Compound, Symmetry, Case, Theory, Result, measured
monoclinic Pt4SnS10, "C2/m, No. 12", -, r²SCAN+D3(BJ), mean electron effective mass 0.46 electron masses, -
CaCr2S4, P2/m, spins up-up-down, HSE06, net magnetic moment 0.29 μB per atom, -
α-molybdenum diboride, "P6/mmm, No. 191", biaxially strained by -3% in the (11-20) plane, r²SCAN-L, volume 8.5 Å³ per atom, unstrained MoB2 (P6/mmm): volume = 8.14 Å³/atom (diffraction)
alpha-PbO2-type SnO2, Pbcn, +1.2% uniaxial strain along [001], TASK, onset of strong absorption (10 per μm) 4.984 eV; reflectance at 589 nm 9.322 %; refractive index at 589 nm 1.879; extinction coefficient at 589 nm 0.000; refractive index at 193 nm 2.096; extinction coefficient at 193 nm 0.332, unstrained SnO2 (P42/mnm): refractive index = 2 (at 589 nm)